Computed values

formula; space group; system; experiment; theory; remark; result
hexagonal CuCNS; P6_3mc, hexagonal; -; band gap 3.6 eV; M05-2X; -; "calculated widest band gap in the vicinity of the Fermi level 6.131 eV; calculated energy gap between occupied and unoccupied states 6.131 eV"
rhombohedral GaBPAs; R3m, rhombohedral; neutral P-site vacancy (V(P)), under -1.2% of biaxial strain in the (0001) plane (on the ordered crystal's own axes), 28-atom cell; -; DFT-HSE06; -; "calculated widest band gap in the vicinity of the Fermi level 0.612 eV; calculated energy gap between occupied and unoccupied states 0.589 eV; M_tot per cell 0.999 μB; max. atomic spin moment m_s 0.295 μB"
Hf2TiSe6; -; free-standing 2D crystal; -; DFT-r2SCAN; -; "calculated widest band gap in the vicinity of the Fermi level 0.501 eV; calculated energy gap between occupied and unoccupied states 0.501 eV"
NaIn2GaI4; P2/m; neutral I vacancy (next to 1 Ga, 3 In and 2 Na), 32-atom cell; -; vdW-DF-cx; -; "calculated widest band gap in the vicinity of the Fermi level 0.815 eV; calculated energy gap between occupied and unoccupied states 0.219 eV"
tetragonal In5NP4; I-4, tetragonal; -; -; DFT-HSE06; -; "calculated widest band gap in the vicinity of the Fermi level 0.931 eV; calculated energy gap between occupied and unoccupied states 0.931 eV"
Sb2S2Se; R3m; O substituting for Se, 1 in 7; Sb2S2Se (alloy, Pnma): band gap 1.42 eV (film, optical transmission); HSE06+D3(BJ); -; "calculated widest band gap in the vicinity of the Fermi level 0.913 eV; calculated energy gap between occupied and unoccupied states 0.913 eV"
tetragonal Ba2CdH6; I4/mmm, tetragonal; -; -; DD-RSH-CAM; -; "calculated widest band gap in the vicinity of the Fermi level 2.752 eV; calculated energy gap between occupied and unoccupied states 2.752 eV"
monoclinic ordered Ge0.8Si0.2; Cm, monoclinic; neutral Si-site vacancy (V(Si)) (site 2 of 2), 50-atom cell; undoped Ge0.8Si0.2 (alloy, Fd-3m): band gap 0.86 eV (single crystal); DFT-HSE06; -; "calculated widest band gap in the vicinity of the Fermi level 0.312 eV; calculated energy gap between occupied and unoccupied states 0.000 eV"
trigonal Mg2SiO4; P-3m1, trigonal; Se-for-Si substitution (Se(Si)), 1 in 6; undoped Mg2SiO4 (forsterite, Pnma): band gap 7.8 eV; mBEEF; -; "calculated widest band gap in the vicinity of the Fermi level 3.604 eV; calculated energy gap between occupied and unoccupied states 3.604 eV"
rhombohedral Ga6Al2P5Sb3; R3m, rhombohedral; neutral Ga-on-Al antisite (Ga(Al)) (site 2 of 2), 48-atom cell; -; PBEsol0; -; "calculated widest band gap in the vicinity of the Fermi level 0.876 eV; calculated energy gap between occupied and unoccupied states 0.876 eV"
orthorhombic MoO3; -; Ge-for-Mo substitution (Ge(Mo)), 25% Ge; undoped MoO3 (orthorhombic alpha-MoO3, Pnma): band gap 3.2 eV; DFT (LDA); doubtful; calculated widest band gap in the vicinity of the Fermi level 0.718 eV
Zn2SiO4-V; Imma, orthorhombic; Ge-for-Si substitution (Ge(Si)), 1 in 4; undoped Zn2SiO4 (willemite, R-3): band gap 5.4 eV; DFT-r2SCAN; -; "calculated widest band gap in the vicinity of the Fermi level 2.601 eV; calculated energy gap between occupied and unoccupied states 2.601 eV"